First-principles data

According to HSEsol, Hf₃ZrO₈ (space group I4̄2m) has a V/N of 10.8 Å3/atom.

At the r2SCAN level, B2 OsSi shows a V/N of 12.7 Å3/atom. In the lab, OsSi (P213) shows a volume of 13.22 Å³/atom (diffraction).

According to r2SCAN+rVV10, Tl₅Re₆Se₈Cl₇ (space group R3c) has a V/N of 25.5 Å3/atom.

At the r2SCAN+U level, ScMo₂O₆ (space group P2₁) shows a V/N of 11.6 Å3/atom.

According to r2SCAN, Zr₂TiN (space group P6₃/mmc) has a V/N of 16.8 Å3/atom.

At the r2SCAN level, Ca₂LaTaO₆ (space group P2₁) shows a V/N of 13.6 Å3/atom.

At the r2SCAN+U level, double perovskite Ba₂MnWO₆ shows a V/N of 13.9 Å3/atom.

According to HSE06, La₈Ti₇Sb₈SiO₄₈ (space group P312) has a V/N of 13.4 Å3/atom.

According to r2SCANh, cooperite (PtS) has a V/N of 18.6 Å3/atom. Measurements on it find a volume of 18.36 Å³/atom (diffraction).

At the r2SCAN level, Sc₂NiIr₅B₂ (space group P4/mbm) (spin-paired calculation) shows a V/N of 13.0 Å3/atom.

According to r2SCAN+U, Bi₂NiO₆ (space group P4₂/mnm) has a V/N of 12.6 Å3/atom.

At the r2SCAN+U level, FeWO₄ (space group P1̄) shows a V/N of 11.3 Å3/atom. In the lab, FeWO4 (P2/c) shows a volume of 11.31 Å³/atom (diffraction).

At the HSE06 level, Sc₂OSe₂ (space group C2/m) shows a V/N of 20.3 Å3/atom.

At the r2SCAN level, Zn₂OTe (space group I4̄2d) shows a V/N of 18.5 Å3/atom.

According to r2SCAN+rVV10, Pb₂InI₅ (space group I4/mcm) has a V/N of 37.0 Å3/atom.

At the r2SCAN level, Fe₄Co (space group I4/mmm) shows a V/N of 11.5 Å3/atom.